Computed values

| Formula | Space group | Theory | Atomic volume [Å3/atom] | experimental value |
|---|---|---|---|---|
| Y5Ir4Zn | P4/mmm | DFT (r2SCAN) | 20.4 | - |
| Li3(N2H4)(BH4)3 | P21 | DFT (r2SCAN) | 8.2 | volume = 8.70 Å³/atom (298 K, diffraction) |